Simulation summary

Calculations on ZrTi2Pt3Si3 (space group #156) (+2% biaxial strain in the (0001) plane, other dimensions held) with PBEsol0 yield a calculated band gap of 2.30 eV.

With HISS+SOC, we obtain for KH2N (space group #8) a calculated band gap of 4.17 eV.

With DFT-PBEsol, we obtain for Ni2CuGa (space group #139) a calculated band gap of 0.00 eV.

With HISS+SOC, we obtain for LaSe2 (space group #71) a calculated band gap of 2.16 eV. Experimentally, LaSe2 (P21/c) has a band gap of 1.06 eV (film, optical transmission).

Calculations on Pb2CdO2I2 (space group C2/m) with DFT-HSE06 yield a calculated band gap of 3.03 eV.

With DFT-HSE06, we obtain for Co4HfNbSi4 (space group #65) (+2.4% uniaxial strain along [100]) a calculated band gap of 0.00 eV.

Calculations on ZrMo3C2N2 (space group #47) with DFT-PBEsol yield a calculated band gap of 0.00 eV.

Calculations on In3GaAsBi3 (space group #160) (on the lattice of In3GaAsSb3) with DFT-HSE06 yield a calculated band gap of 0.00 eV.

With HISS+SOC, we obtain for MgSc2Ti (space group #65) a calculated band gap of 0.00 eV.

With DFT-HSE06, we obtain for KAuSe2 (space group P4/mbm) (-1% biaxial strain in the (100) plane) a calculated band gap of 1.76 eV.

With vdW-DF2, we obtain for LiAuO2 (space group #63) a calculated band gap of 0.69 eV.

Calculations on ZrNbRe2 (space group #123) (+2.25% shear strain between [100] and [001]) with DFT-HSE06 yield a calculated band gap of 0.00 eV.